First-principles data

Q: What does TM give for a slab cut parallel to the (001) plane of PtCaH4 (about 10 Å thick (on the ordered crystal's own axes), with F for the outermost H)?
A: The calculated smallest direct gap is 1.741 eV.

Task: estimate the SCAN+rVV10 result for the (100) facet of Ag3RbSe2 [C2/m, no. 12] (15.0 Å film).
Answer: calculated smallest direct gap 0.324 eV

Task: estimate the DFT-HSE06 result for the (11-20) facet of SnInYBr6 [P312, no. 149] (14.8 Å film).
Answer: calculated smallest direct gap 3.513 eV

Measurements on bulk InP (cubic (-43m), F-43m) find a band gap of 1.35 eV.
Task: estimate the evGW0@r2SCAN result for the (110) facet of InP (10.4 Å film).
Answer: calculated smallest direct gap 2.212 eV

Task: estimate the HSEsol result for the (110) facet of ordered LiBr0.5I0.5 [I-42d, no. 122] (6.4 Å film).
Answer: calculated smallest direct gap 5.576 eV

Task: estimate the HSEsol result for the (001) facet of ZrCdF6 [Fm-3m, no. 225] (12.7 Å film).
Answer: calculated smallest direct gap 7.637 eV

Q: What does TASK give for the (10-10) facet of Cd2MgSe3 [P-3m1, no. 164] (13.7 Å film)?
A: The calculated smallest direct gap is 1.599 eV.

Task: estimate the DFT (LDA) result for CsC2N5 [C2/c, no. 15].
Answer: calculated smallest direct gap 4.309 eV

When GeBiSbTe4 (trigonal, R-3m) is measured, the band gap is 0.2 eV.
Q: What does DFT (LDA) give for GeBiSbTe4 [C2/m, no. 12]?
A: The calculated smallest direct gap is 0.430 eV.

Task: estimate the r2SCAN+D3(BJ)-ATM result for the (100) facet of PdRb2SSe [Cmc2_1, no. 36] (7.4 Å film).
Answer: calculated smallest direct gap 0.857 eV

Q: What does DFT-HSE06 give for Y2Se2Te [Immm, no. 71]?
A: The calculated smallest direct gap is 2.613 eV.

Task: estimate the DFT-r2SCAN result for the (010) facet of Ba2SbSnP [P2_1/m, no. 11] (4.6 Å film).
Answer: calculated smallest direct gap 0.548 eV

Task: estimate the HISS result for the (10-10) facet of BiNaK2 [P6_3/mmc, no. 194] (9.8 Å film).
Answer: calculated smallest direct gap 0.301 eV

Task: estimate the DFT-HSE06 result for the (11-20) facet of Al3InBAs5 [R3m, no. 160] (5.9 Å film).
Answer: calculated smallest direct gap 0.623 eV

Q: What does DFT-PBEsol give for a slab cut parallel to the (100) plane of SnPtSe (about 9 Å thick, with Si for the outermost Sn)?
A: The calculated smallest direct gap is 0.310 eV.

As measured, bulk Ag2SO3 (P21/c) has an optical gap of 3.31 eV (powder, UV-vis diffuse reflectance).
Q: What does DFT-HSE06 give for the (001) surface of Ag2SO3 [P21/c] (14.1 Å film)?
A: The calculated smallest direct gap is 4.141 eV.

When bulk CdSr2TeO6 (P21/c) is measured, the band gap is 3.8 eV (powder, diffuse reflectance).
Task: estimate the HSEsol result for the (010) facet of CdSr2TeO6 [C2/m, no. 12] (8.6 Å film).
Answer: calculated smallest direct gap 2.792 eV

Q: What does DFT-HSE06 give for K2CsCl3 [Immm, no. 71]?
A: The calculated smallest direct gap is 6.180 eV.

Q: What does HSE12s give for the (110) facet of CsH2N [P2_1/m, no. 11] (9.6 Å film)?
A: The calculated smallest direct gap is 2.864 eV.

In experiments on bulk BiSbSe2Te (alloy, R-3m), the band gap is 0.26 eV (5 K, onset of infrared transmittance).
Task: estimate the HISS+SOC result for an atomically thin sheet of BiSbSe2Te [P2_1/m, no. 11] (2 layers).
Answer: calculated smallest direct gap 0.728 eV

Q: What does DFT-HSE06 give for AlHgSCl [P3m1, no. 156]?
A: The calculated smallest direct gap is 2.557 eV.

Task: estimate the r2SCAN+D3(BJ) result for the (010) facet of Zn2Fr2Te3 [C2/m, no. 12] (6.7 Å film) (remark: doubtful: the cell's symmetry or starting geometry may have kept it from a lower structure).
Answer: calculated smallest direct gap 1.868 eV

Task: estimate the DFT-r2SCAN result for the (010) facet of AgAuK2O4 [Amm2, no. 38] (10.7 Å film).
Answer: calculated smallest direct gap 0.840 eV

Q: What does HISS+SOC give for the (10-11) facet of RaAs2O6 [P-31m, no. 162] (10.4 Å film)?
A: The calculated smallest direct gap is 5.795 eV.